Crystal & Space group & Case & Method & Remark & Volume per atom [A^3/atom] & observed \\
\hline
LaRuAl & C2/m & - & MACE-MPA-0 (machine-learned potential) & - & 22.6 & - \\
CdIn2SnAs3P & P1 & - & GGA-PBEsol & - & 27.4 & - \\
USi2 & Cmmm & - & GGA-PBEsol & - & 15.9 & USi2 (P6/mmm): volume = 20.08 Å³/atom (diffraction) \\
La2VNiO6 & R-3 & biaxial ε∥ = -1%, (0001) plane & GGA-PBEsol & not the ground state & 11.4 & - \\
Sr2Zn4Ga3Sn & P-4m2 & under 6 GPa & r2SCAN meta-GGA & - & 19.4 & - \\
Zr4O2SbS & P-6m2 & - & TM & - & 16.0 & - \\
C3H5P3O8 & Cmc21 & - & r2SCAN+D3(BJ) & - & 9.9 & - \\
LiBSe2 & I-42d & -1% uniaxial strain along [001] & MS0 & - & 17.6 & - \\
BaSb4O6 & P4/mmm & - & GGA-PBEsol & - & 15.8 & - \\
Sc2Cr2CSi2 & C2/m & - & GGA-PBEsol & - & 13.9 & - \\
Pb3Ti2O5F4 & I4/mmm & - & MACE-MPA-0+D3(BJ) (machine-learned potential) & - & 13.1 & - \\
ordered La3MnIn0.5Ga0.5S7 & P3 & ferromagnetic configuration & GGA-PBEsol & - & 22.4 & - \\